DFT results

r²SCAN predicts that the (101) surface of Cu2BeSiS4 in I-42m has a specific surface energy of 0.59 J/m^2.
full matrix elements in PBEsol, on HSE06's bands predicts that ordered BeSe<sub>0.5</sub>S<sub>0.5</sub> in P-4m2 has a μ<sub>h</sub> from full matrix elements of 260 cm2/V·s.
a thermal average over PBEsol's bands (fitted to HSE06's) predicts that KZnP in P63/mmc has an n-type conductivity effective mass from HSE06 bands of 0.220 m_e.
r²SCAN gives ZnIn<sub>2</sub>SnO<sub>6</sub> in R3 a theoretical band-gap energy of 1.89 eV.
r²SCAN+rVV10 predicts that CaFe2O4-type monocalcium gallate has a bulk modulus B of 195 GPa.
r²SCANh predicts that Na<sub>3</sub>VO<sub>4</sub> (trisodium orthovanadate) in Pmn2<sub>1</sub> (remark: without LO-TO splitting) has a maximum zone-center phonon frequency (no LO-TO splitting) of 863 1/cm.
r²SCAN predicts that the (012) Ti<sub>2</sub>Si<sub>3</sub> surface in Fmmm has a specific surface energy of 1.58 J/m^2.
AMSET (r²SCAN's bands fitted to HSE06's, with spin-orbit coupling) gives MgCdZn2Te4 in I-4 (temperature: 300, bands: hse06, carriers: electrons, doping: 19) a μ<sub>e</sub> (AMSET, 300 K) of 427 cm2/V·s, an electron drift mobility along the second-best axis at T = 300 K from AMSET of 429 cm2/V·s, a relative contribution of polar optical phonons to electron scattering in the pure crystal at 300 K of 97 %, a polar optical phonon scattering rate of electrons in the pure crystal at 300 K of 28.2 per ps, an AMSET-calculated mobility at 300 K for an electron concentration of 10¹⁹ cm⁻³ of 396 cm2/V·s and an electrical conductivity at an electron concentration of 10¹⁹ cm⁻³ and 300 K (AMSET) of 634 S/cm.
HSE predicts that OsGa<sub>3</sub> in P4<sub>2</sub>/mnm has a theoretical band-gap energy of 1.13 eV.
Boltzmann equation in r²SCAN+rVV10 predicts that KGe3As3 in Pnma has a r2SCAN BTE coherent share of κ<sub>lat</sub> at 300 K of 4.19 %, a κ<sub>L</sub> anisotropy (max/min) at 300 K from the r²SCAN phonon BTE of 13.08, a lattice thermal conductivity along the least conductive direction at 300 K (BTE, r2SCAN) of 0.42 W m-1 K-1, a mean phonon Γ/ω at 300 K (r2SCAN BTE) of 1.32 % and an average lattice thermal conductivity at 300 K (r2SCAN+rVV10) of 2.4 W m-1 K-1.
HSE gives wurtz-stannite Li<sub>2</sub>CdGeO<sub>4</sub> a theoretical band-gap energy of 4.22 eV.
r²SCAN predicts that Ge3P4 in I-42m has a theoretical band-gap energy of 0.17 eV.
r²SCAN predicts that the (114) CaZnBi<sub>2</sub> surface in I4/mmm has an E<sub>vac</sub> − E<sub>F</sub> of 3.96 eV.
r²SCAN gives Y<sub>3</sub>Rh<sub>2</sub>Cu in P4/mmm a density of 7.31 g/cm^3, an energy above the lowest-energy combination of other phases of 23 meV atom⁻¹, a cohesive energy (E<sub>coh</sub>) of 5.18 eV per atom and a N(E<sub>F</sub>) of 0.61 per eV per atom.
r²SCAN gives MgZn2O3 in Imm2 a hydrostatic charge constant (d<sub>h</sub>) of 0.2 pC/N, a lowest principal piezoelectric d coefficient (E ∥ polar axis) of -5.4 pC/N, a max. piezoelectric shear coefficient d<sub>shear</sub> of 11.2 pC/N and a largest squared coupling factor of the thickness-shear mode of 11.9 %.
r²SCAN+rVV10 gives Ag<sub>2</sub>BiCuSe<sub>4</sub> in I-4 a net magnetization of 0.00 μB per atom.
the Bethe-Salpeter equation for an X-ray absorption spectrum (on r²SCAN's bands) predicts that Ba2BiNbO6 in R-3 has a σ<sub>abs</sub> at the first O K-edge XAS peak (BSE) of 1.40 Mb.
DFT-LDA predicts that HoFe₂Ge₂ in I4/mmm (compare: elements) (remark: 4f levels left out) has a V<sub>LDA</sub> of 14.86 Å3/atom and an energy of formation ΔE<sub>f</sub> (DFT-LDA) of -0.529 eV per atom.
r²SCAN gives ScAsO3 in R3m a net magnetization of 0.00 μB per atom.
Boltzmann equation in the hybrid HSE06 predicts that SrO<sub>2</sub> (strontium dioxide) in Immm has a coherence (tunnelling) conductivity normalised to total κ<sub>L</sub> at 300 K (HSE06 + BTE) of 3.93 %, a max/min LTC anisotropy at 300 K (DFT-HSE06 + BTE) of 1.60, a phonon thermal conductivity κ<sub>ph</sub> in the direction where it is lowest, from the Boltzmann equation with HSE06 at 300 K of 4.13 W m-1 K-1, a mean frequency-normalised phonon linewidth at 300 K from HSE06 Boltzmann transport of 6.72 %, a direction-averaged lattice thermal conductivity κ<sub>lat</sub> at 300 K from the HSE06 phonon BTE of 5.18 W m-1 K-1 and an orientation-averaged phonon thermal conductivity at 300 K for a crystallite size of 20 nm, calculated with the HSE06 hybrid functional of 2.49 W m-1 K-1.
r²SCAN+rVV10 gives Y<sub>3</sub>Au<sub>4</sub>Zn<sub>2</sub> in Amm2 a net magnetization of 0.00 μB per atom.
r²SCAN gives the (01-12) Ru<sub>2</sub>Al<sub>3</sub> surface in P-3m1 a specific surface energy of 1.89 J/m^2.
r²SCAN+rVV10 gives HgSbAs in R3m a net magnetization of 0.00 μB per atom.
r²SCAN with the coupling to phonons predicts that LiAg<sub>3</sub> in I4/mmm has an electronic specific heat coefficient γ calculated with r2SCAN of 3.09 mJ/(mol K²).
strained cells' stresses (r²SCAN+rVV10) gives alpha-dilanthanum trisulfide a longitudinal modulus used as AMSET input of 126 GPa.
In experiments on Ru3(CO)12 (P21/c), the formation enthalpy is -1920 kJ/mol (298 K, high-temperature microcalorimetry). r²SCAN+rVV10 predicts that RuC<sub>4</sub>O<sub>4</sub> (ruthenium tetracarbonyl) in Ibam has a heat of formation of -0.69 eV per atom.
r²SCAN+U predicts that columbite cobalt(II) niobate (remark: without scattering by spins) has a r2SCAN+U phonon thermal conductivity in the a direction at 300 K from Boltzmann transport theory of 4.82 W m-1 K-1, a b-axis κ<sub>L</sub> at 300 K from the phonon BTE with r2SCAN+U of 4.87 W m-1 K-1, a r²SCAN+U Boltzmann transport lattice thermal conductivity κ<sub>lat</sub> along [001] at 300 K of 6.89 W m-1 K-1, a maximum directional κ<sub>L</sub> at 300 K from the r2SCAN+U phonon Boltzmann transport equation of 6.89 W m-1 K-1 and a directionally averaged isotopically pure lattice thermal conductivity κ<sub>lat</sub> at 300 K from the Boltzmann transport equation with r²SCAN+U of 5.54 W m-1 K-1.
When CdTe (F-43m) is measured, the thermal conductivity is 6.2 W/(m K). Boltzmann equation in the hybrid HSE06 predicts that zinc-blende CdTe in F-43m (temperature: 300) has an orientation-averaged phonon thermal conductivity at 300 K calculated with the HSE06 hybrid functional of 6.85 W m-1 K-1, a phonon thermal conductivity κ<sub>ph</sub> in the direction where it is lowest, from the Boltzmann equation with HSE06 at 300 K of 6.85 W m-1 K-1, a max/min LTC anisotropy at 300 K (DFT-HSE06 + BTE) of 1.00 and a mean frequency-normalised phonon linewidth at 300 K from HSE06 Boltzmann transport of 2.20 %.
PBEsol+U, on the structure from r²SCAN+U, of the electrons alone, at long wavelengths gives Sr2GdCu2NbO8 in I4/mcm a birefringence of 0.431 and a refraction index of 2.550.
r²SCAN gives LaScSi in I4/mmm a cell volume per atom of 25.7 Å3/atom.
r²SCAN gives TiNiP2 in Pnma a net magnetization of 0.00 μB per atom.
Experimentally, LuInO3 (P63cm) has a density of 8.3 g/cm³. PBE0 predicts that LuInO<sub>3</sub> in P6<sub>3</sub>cm has a theoretical lowest direct bandgap of 4.32 eV, a density of 8.27 g/cm^3 and an energy above the lowest-energy combination of other phases of 24 meV atom⁻¹.